First-principles data

## 1T-HfS2 [P-3m1], -2% uniaxial strain along [0001]
TASK results
direction-averaged hole mass mh (harmonic mean): 0.892 m_0

## C4H11NO2S [Pmn2_1, no. 31]
GW (G₀W₀@HSE06) results
calculated Eg (direct): 9.853 eV

## SrAg2Si2 [I4/mmm]
r2SCAN meta-GGA results
atomic volume: 20 Å^3/atom
experimental value: volume 20.11 Å³/atom (diffraction)

## CuWS4 [P2/c, no. 13], at 6 GPa
r2SCAN meta-GGA results
atomic volume: 17 Å^3/atom

## Cs3RbRhO4 [Cm, no. 8]
r2SCAN meta-GGA results
maximum atom-resolved spin moment: 1.625 μ_B

## KTaO3 [Pm-3m], +0.5% biaxial strain in the (110) plane
GGA-PBEsol results
atomic volume: 13 Å^3/atom
experimental value: unstrained KTaO3 (Pm-3m): volume 12.69 Å³/atom (298 K, diffraction)

## Ga7AlTeSe7 [P3m1], -1% uniaxial strain along [1-100]
r2SCAN+D3(BJ) results
calculated E_gap: 0.9 eV

## LaRuGe2 [P2_1/m, no. 11]
MACE-MPA-0 (machine-learned potential) results
VRH shear modulus G: 43.95 GPa
isotropic Young's modulus in the Voigt–Reuss–Hill (VRH) scheme: 115.3 GPa
νH: 0.311
vL (polycrystal): 4.577 km s⁻¹
isotropic aggregate VS: 2.395 km s⁻¹
θD^el: 289.7 K

## Pd2CoNiSb8 [P-1, no. 2], +1.5% biaxial strain in the (001) plane, other dimensions held
r2SCAN meta-GGA results
electronic density of states near the Fermi level (within about 0.4 eV): 0.442 states/eV per atom
E_strained − E_unstrained: 6.912 meV/atom
avg. in-plane stress (+ = tension): 3.192 GPa

## NiSb4Te7 [P-3m1, no. 164], at 4 GPa
r2SCAN+rVV10 results
remark: doubtful: the average over energy may be far from the value at the Fermi level itself, and can even change the other way
electronic density of states near the Fermi level (within about 0.4 eV): 0.438 states/eV per atom

## In2Ni3As [R-3m, no. 166], on the lattice of Mg2Ni3As
r2SCAN meta-GGA results
⟨dNN⟩: 2.483 angstrom
average nearest-neighbor distance at the 16-coordinate In site: 2.877 angstrom

## Fe2Co3PtNi2 [Cmmm, no. 65]
PET-OMat-S (machine-learned potential) results
B0: 186 GPa